DFT results

rhombohedral MnRu2Ga in R-3m, rhombohedral, +1.5% biaxial strain in the (10-10) plane by r²SCAN -> volume 13 Å³/atom
MgAl2O4 in Cmcm, +2.4% biaxial strain in the (001) plane by GGA-PBEsol -> volume 9 Å³/atom [expt.: unstrained MgAl2O4 (Fd-3m): volume = 9.45 Å³/atom (diffraction)]
trigonal W2RuPd2Si4 in P3m1, trigonal by LDA -> volume 16 Å³/atom
tetragonal Zr2O in P42/mnm, tetragonal by HISS -> volume 16 Å³/atom